Calculated properties

PET-OMAD-S (machine-learned potential) predicts that ordered Hg₀.₄Zn₀.₆Se₀.₂S₀.₆Te₀.₂ [Pm, no. 6] has a volume per atom of 23.9 Å³ per atom.
HSE predicts that In₃Mn₂ [P4/m, no. 83] (remark: not the ground state) has a volume per atom of 21.4 Å³ per atom.
GGA-PBEsol gives La2NSeF [C2/m] a volume per atom of 21.4 Å³ per atom.
r²SCAN gives MoWSb3 [Cm] a volume per atom of 21.3 Å³ per atom.
r²SCAN predicts that LaBaGe₂ [Cmcm, no. 63] has a volume per atom of 30.3 Å³ per atom.
r²SCAN predicts that gamma-zirconium monohydride [P4₂/mmc, no. 131] has a volume per atom of 13.1 Å³ per atom. Measurements on ZrH (P42/mmc) find a volume of 13.01 Å³/atom (diffraction).
SevenNet-l3i5+D3(BJ) (machine-learned potential) gives TaAsO5 [P4/n] a volume per atom of 12.6 Å³ per atom.
GGA-PBEsol gives InCu₂ [Cmcm, no. 63] a volume per atom of 14.7 Å³ per atom.
HSE gives Sn₄PtNiFe₂Nb₄ [I-4, no. 82] a volume per atom of 18.0 Å³ per atom.
GGA-PBEsol gives Ni₂Co₇ [P-31m, no. 162] a volume per atom of 10.4 Å³ per atom.
PBE0-1/3 gives KLi2As [Pmmn] a volume per atom of 23.0 Å³ per atom.
PET-OMAD-S (machine-learned potential) predicts that Ag₂LiPSe₄ [I-42m, no. 121] has a volume per atom of 24.0 Å³ per atom.
GGA-PBEsol gives anti-ReO3-type sodium nitride a volume per atom of 26.1 Å³ per atom. In the lab, it shows a volume of 26.37 Å³/atom (293 K, diffraction).
rVV10 predicts that PtTeSe4 [P-1] has a volume per atom of 25.7 Å³ per atom.
GGA-PBEsol predicts that Y6Ni6Al2Ga [Immm] has a volume per atom of 18.0 Å³ per atom.
GGA-PBEsol gives Tl₂Ag₂USe₄ [C2/m, no. 12] a volume per atom of 24.9 Å³ per atom. Measurements on it find a volume of 25.67 Å³/atom (100 K, diffraction).
r2SCAN+SOC predicts that ordered Ba₀.₅Sr₀.₅Mg₆Zn₄ [P-6m2, no. 187] has a volume per atom of 21.5 Å³ per atom.
EAM (force field) predicts that Fe3Co3Pt [I4mm] (remark: doubtful: it relaxed to a cell whose proportions differ from the given one's by over 8%) has a volume per atom of 11.5 Å³ per atom.
r²SCAN gives Al₃Ag₂CuY₃ [P-62m, no. 189] a volume per atom of 20.5 Å³ per atom.
PET-MAD-S 1.6 (machine-learned potential) gives SnC2N4 [Pn-3m] a volume per atom of 27.8 Å³ per atom.
SevenNet-l3i5 (machine-learned potential) gives NbTiC [R3m, no. 160] a volume per atom of 13.8 Å³ per atom.
MACE-MPA-0 (machine-learned potential) predicts that BeGeP2 [Fdd2] has a volume per atom of 17.7 Å³ per atom.
GGA-PBEsol predicts that LaYAgZn [F-43m] has a volume per atom of 24.3 Å³ per atom.
r²SCAN predicts that Pt₂Y₃Si₃ [Cmcm, no. 63] has a volume per atom of 19.6 Å³ per atom.